Simulation summary

* Pd₂Te₃ [R3̄]: LAK (remark: doubtful: it includes the strain energy of another functional's geometry) E_form -0.2 eV per atom
* ScNiNS [P4/mmm]: PET-OMat-S (machine-learned potential) E_form -0.8 eV per atom
* La₂PdZnSb₂O₂ [P4̄m2]: WC E_form -1.8 eV per atom
* KAgGe2H6 [Pm]: vdW-DF3-opt2 (remark: doubtful: it relaxed to a cell whose proportions differ from the given one's by over 8%) E_form 0.1 eV per atom
* MgTaPd₆ [P4/mmm]: GGA-PBEsol E_form -0.6 eV per atom
* Nb₂MoWS₈ [Pmm2]: r2SCAN+rVV10 (remark: doubtful: it includes the strain energy of another functional's geometry) E_form -1.1 eV per atom
* Gd₃SnO [Pm3̄m]: MACE-MPA-0 (machine-learned potential) E_form -1.6 eV per atom
* V5CoSi2 [P-4m2]: PET-OMat-S (machine-learned potential) E_form -0.5 eV per atom
* BiGaSO₆ [P312]: HSE (remark: doubtful: two programs disagree under PBEsol) E_form -1.2 eV per atom
* Rb₄ZrTiAs₄ [I222]: GGA-PBEsol E_form -0.6 eV per atom
* Mn₃GeSn₂ [P6/mmm], spins ferromagnetic: TPSS E_form -0.1 eV per atom
* Cd3Zn4S3Te4 [R3m]: GGA-PBEsol E_form -0.5 eV per atom
* BaSr₂Bi₂O₆ [I4/mmm]: MACE-MPA-0+D3(BJ) (machine-learned potential) E_form -2.2 eV per atom
* TiO [Fm-3m]: mBEEF E_form -2.4 eV per atom; vs observed: formation enthalpy -519 kJ/mol, or -2.69 eV/atom (cubic, 298 K)
* MgSn₅Te₆ [C2/m]: MACE-MPA-0 (machine-learned potential) E_form -0.4 eV per atom
* YHfNi₂ [P4/mmm]: r²SCAN E_form -0.4 eV per atom
* Pb₃Zn₂S₄Se [R3m]: GGA-PBEsol E_form -0.5 eV per atom
* LiMnAu2 [Fm-3m]: TM E_form -0.2 eV per atom
* SrLi₂SiTe₄ [P4̄2₁m]: GGA-PBEsol E_form -0.6 eV per atom
* anatase-type zirconium oxide: N12 E_form -3.4 eV per atom; vs observed: ZrO2 (P21/c): formation enthalpy -1101 kJ/mol (at 298.15 K)
* Ba₂CoAgN [P4/mmm]: MS0 E_form -0.3 eV per atom
* CoPt3 [P4/nmm]: HSE (remark: doubtful: it includes the strain energy of another functional's geometry) E_form -0.1 eV per atom
* Ge3ZrO8 [P-42m]: SevenNet-0 (machine-learned potential) E_form -1.9 eV per atom
* AgGaSnSe₄ [Imma]: r²SCAN E_form -0.4 eV per atom